Simulation summary

When CaSe (Fm-3m) is measured, the bulk modulus is 49 GPa (rock-salt). DFT (PBEsol) predicts that B1 calcium monoselenide has a bulk modulus of 52 GPa.
DFT (PBEsol) gives AlB2N3 (I-4m2) (+0.8% biaxial strain in the (001) plane) a bulk modulus of 290 GPa.
BLYP+D3 predicts that GaAl₂P₂As (#119) has a bulk modulus of 72 GPa.
DFT (PBEsol) gives InAl2P2As (I-4m2) a bulk modulus of 75 GPa.
DFT (PBEsol) predicts that platinous sulfide (PtS) (#131) has a bulk modulus of 150 GPa.
When MoB2 (P6/mmm) is measured, the bulk modulus is 317 GPa (powder, synchrotron XRD in a diamond anvil cell to 32.1 GPa). DFT (r2SCAN) predicts that molybdenum diboride (MoB₂) (#191) (in the VB₂ lattice) has a bulk modulus of 500 GPa.
DFT (PBEsol) predicts that Ti₂Mo₂CN (#119) has a bulk modulus of 207 GPa.
Measurements on KBr (Fm-3m) find a bulk modulus of 15.4 GPa (298 K, compressibility). DFT (PBEsol) predicts that B1 potassium bromide has a bulk modulus of 16 GPa.
In experiments on Re (P63/mmc), the bulk modulus is 372 GPa (298 K, isothermal). rev-vdW-DF2 gives fcc rhenium a bulk modulus of 379 GPa.
Measurements on SrSe (Fm-3m) find a bulk modulus of 45 GPa (powder, high-pressure X-ray diffraction). DFT (PBEsol) predicts that rocksalt strontium monoselenide (#225) ([001]–[110] shear strain: +4.5%) has a bulk modulus of 46 GPa.
MACE-MPA-0 (machine-learned potential) predicts that WVN₂ (#187) has a bulk modulus of 336 GPa.
Measurements on Mo (bcc, Im-3m) at ambient pressure find a bulk modulus of 263 GPa (polycrystal). PET-OMAD-S (machine-learned potential) predicts that bcc molybdenum (under an applied pressure of 2.5 GPa) has a bulk modulus of 268 GPa.
PET-OMAD-S (machine-learned potential) gives strontium hydride chloride (SrHCl) (#129) a bulk modulus of 42 GPa.
DFT-LDA gives InB₂N₃ (#156) a bulk modulus of 245 GPa.
As measured, InSb (F-43m) has a bulk modulus of 46.6 GPa (300 K, from measured elastic constants). PET-OMAD-S (machine-learned potential) gives zincblende indium monoantimonide a bulk modulus of 49 GPa.
DFT (PBEsol) predicts that AlBP₂ (#115) has a bulk modulus of 116 GPa.
As measured, AgI (P63mc) has a bulk modulus of 24 GPa (β). DFT (PBEsol) predicts that beta-AgI (P63mc) has a bulk modulus of 34 GPa.
PET-OMAD-S (machine-learned potential) gives MgCd2Te3 (I-4m2) a bulk modulus of 38 GPa.
DFT-LDA gives rocksalt scandium monophosphide (#225) a bulk modulus of 110 GPa.
DFT (PBEsol) predicts that Ti₂CuGa (#123) has a bulk modulus of 137 GPa.
In the lab, ZnS (P63mc) shows a bulk modulus of 76 GPa (single crystal). DFT (PBEsol) predicts that wurtzite zinc monosulfide has a bulk modulus of 79 GPa.
Experiment gives KCl (Fm-3m) a bulk modulus of 17.35 GPa (295 K). DFT (PBEsol) gives B1 muriate of potash a bulk modulus of 19 GPa.
SevenNet-0 (machine-learned potential) predicts that NbMoSiC (#187) has a bulk modulus of 233 GPa.
DFT (PBEsol) gives Li3Sb (Fm-3m) (at 1.5 GPa) a bulk modulus of 40 GPa.
PET-OMAD-S (machine-learned potential) predicts that GaBNP (#156) has a bulk modulus of 160 GPa.
As measured, unstrained CdTe (F-43m) has a bulk modulus of 43.7 GPa. DFT (PBEsol) gives zincblende cadmium(II) telluride (uniaxial strain ε = -3% along [001]) a bulk modulus of 43 GPa.
DFT (PBEsol) gives minrecordite (CaZnC₂O₆) a bulk modulus of 103 GPa.
DFT (r2SCAN) predicts that W₂Al₃ (#139) has a bulk modulus of 167 GPa.
DFT (PBEsol) predicts that CaAl2Si2-type BaCd₂As₂ has a bulk modulus of 52 GPa.
DFT (PBEsol) gives ordered Ga₀.₅In₀.₅As (#166) a bulk modulus of 76 GPa.
DFT (r2SCAN) gives TaNbSi (#156) a bulk modulus of 165 GPa.
Experiment gives ScB2 (P6/mmm) a bulk modulus of 196 GPa (powder, high-pressure X-ray diffraction). DFT (PBEsol) gives AlB2-type scandium diboride a bulk modulus of 201 GPa.